Calculated properties

[HSE06] Cs2Tl4O7 (space group P-31m): calculated smallest direct gap = 1.15 eV, calculated band gap including spin-orbit coupling = 1.07 eV, calculated smallest same-k valence-to-conduction gap with SOC = 1.11 eV
[HSE06] Sr2ZnMoO6 (space group I4/m): calculated smallest direct gap = 3.79 eV, calculated band gap including spin-orbit coupling = 3.64 eV; vs expt.: band gap 2.7 eV (powder, diffuse reflectance)
[HSE06] triclinic C14H6Ag2N2NiO10 (space group P-1, No. 2): calculated smallest direct gap = 3.49 eV
[HSE06] monoclinic CuGaO8W2 (space group C2/c, No. 15): calculated smallest direct gap = 1.91 eV, calculated band gap including spin-orbit coupling = 1.75 eV, calculated smallest same-k valence-to-conduction gap with SOC = 1.87 eV
[HSE06] orthorhombic BaLaNiS3 (space group Cmcm, No. 63): calculated smallest direct gap = 1.72 eV
[r2SCAN+U] orthorhombic CrK2O4Rb (space group Fmm2, No. 42): calculated smallest direct gap = 0.83 eV
[r2SCAN+U] monoclinic Cs3O6PuRb2 (space group C2/m, No. 12): calculated smallest direct gap = 2.47 eV, calculated band gap including spin-orbit coupling = 1.93 eV
[HSE06] tetragonal AsCeN2Pa (space group I4mm, No. 107): calculated smallest direct gap = 0.83 eV, calculated band gap including spin-orbit coupling = 0.50 eV, calculated smallest same-k valence-to-conduction gap with SOC = 0.59 eV
[HSE06] orthorhombic Ca3N3Rh (space group Cmcm, No. 63): calculated smallest direct gap = 0.67 eV, calculated band gap including spin-orbit coupling = 0.69 eV, calculated smallest same-k valence-to-conduction gap with SOC = 0.69 eV
[r2SCAN+rVV10] triclinic C9H3BCl4F2N2 (space group P-1, No. 2): calculated smallest direct gap = 1.54 eV
[HSE06] orthorhombic Cl6HfTe6 (space group Pbcm, No. 57): calculated smallest direct gap = 1.90 eV, calculated band gap including spin-orbit coupling = 1.73 eV, calculated smallest same-k valence-to-conduction gap with SOC = 1.78 eV
[r²SCAN] Sr2CaWO6 (space group C2/m): calculated smallest direct gap = 3.55 eV, calculated band gap including spin-orbit coupling = 3.47 eV; vs expt.: Sr2CaWO6 (double perovskite, P21/c): band gap 3.51 eV (powder, optical gap quoted from earlier work)